First-principles data

WC gives ordered Zr0.75Ti0.25N (space group I4/mmm) (remark: doubtful: it includes the strain energy of another functional's geometry) an energy relative to the P4/mmm order of 3.027 meV/atom.
PBE predicts that ordered Sn0.5Ge0.5S (space group Pmc21) has a mean electron effective mass of 0.33 electron masses.
MACE-MPA-0 (machine-learned potential) predicts that In4PAs2Sb (space group Pm) (-1% uniaxial strain along [010]) has an energy relative to the unstrained cell of 0.515 meV/atom and a uniaxial stress, positive in tension of -0.550 GPa.
r2SCAN predicts that half-Heusler HfPtGe has an elastic constant C44 of 86.39 GPa, a Poisson's ratio (Hill average) of 0.319, a longitudinal speed of sound in a polycrystal of 4.484 km/s, a transverse speed of sound in a polycrystal of 2.310 km/s and an elastic Debye temperature of 287.7 K.
PBEsol predicts that Cd1 Ga4 O8 Zn1 (space group F-43m) (at 2.5 GPa) has a calculated band gap of 2.1 eV.
ADP (force field) predicts that hcp Ni (-2.4% biaxial strain in the (11-20) plane) has a volume of 11 Å³ per atom. Measurements on unstrained Ni (Fm-3m) find a volume of 10.94 Å³/atom (293 K, diffraction).
revPBE predicts that ideal beta-cristobalite GeO2 has a volume of 22 Å³ per atom. In the lab, GeO2 (P42/mnm) shows a volume of 9.23 Å³/atom (diffraction).
PBE gives In2PSb (space group R3m) a bulk modulus of 45 GPa.
SCAN predicts that Mo1 Re1 Te4 (space group P-6m2) (remark: doubtful: it includes the strain energy of another functional's geometry) has a formation energy of 0.0 eV per atom.
GFN1-xTB (tight binding) gives C2 Hf1 N3 Ti4 (space group Imm2) (+2% biaxial strain in the (001) plane) a volume of 10 Å³ per atom.
r2SCAN predicts that Ni2 Ru1 Si8 Ti1 (space group Cmmm) (at 16 GPa) has a density of states within about 0.4 eV of the Fermi level of 0.249 states/eV per atom.
HSEsol predicts that K2Ag2GeSe4 (space group Fddd) has a calculated smallest direct gap of 1.938 eV.